First-principles data

With HSE06 hybrid DFT, we obtain for Li2NbSbO6 (R-3, no. 148) a V/N of 10.4 Å³ per atom.
With PET-OMAD-S (machine-learned potential), we obtain for In4Bi3N (P-43m, no. 215) a V/N of 30.7 Å³ per atom.
Calculations on Sb3PS2Se4 (Cm, no. 8) with HSE06+D3(BJ) yield a V/N of 24.1 Å³ per atom.
With SevenNet-l3i5 (machine-learned potential), we obtain for Ag4SnGe (P1, no. 1) a V/N of 19.4 Å³ per atom.
Calculations on Cu10InSn (C2/m, no. 12) (-2.4% equibiaxial strain in (010)) with PET-MAD-S 1.6 (machine-learned potential) yield a V/N of 12.9 Å³ per atom.
Calculations on AgInTeSe (P1, no. 1) with GGA-PBEsol yield a V/N of 23.9 Å³ per atom.
With GGA-PBEsol, we obtain for KAgZn3O4 (Cm) a V/N of 13.3 Å³ per atom.
With HSE06 hybrid DFT, we obtain for LiHfPtIn (F-43m, no. 216) a V/N of 16.8 Å³ per atom.
Calculations on InGa2AlAs4 (Amm2) (-1% uniaxial strain along [100]) with r2SCAN meta-GGA yield a V/N of 24.0 Å³ per atom.
Calculations on beta-cristobalite SiO2 (I-42d, no. 122) (+2% uniaxial deformation along [100]) with PET-OMat-S+D3(BJ) (machine-learned potential) yield a V/N of 15.0 Å³ per atom. In the lab, unstrained SiO2 (P3221) shows a volume of 12.56 Å³/atom (diffraction).
With HSE06 hybrid DFT, we obtain for GaBP2 (P-4m2, no. 115) a V/N of 15.6 Å³ per atom.
With PET-MAD-S 1.6+D3(BJ) (machine-learned potential), we obtain for Cd2Hg3STe4 (Cm, no. 8) (-1.6% uniaxial deformation along [010]) a V/N of 32.5 Å³ per atom.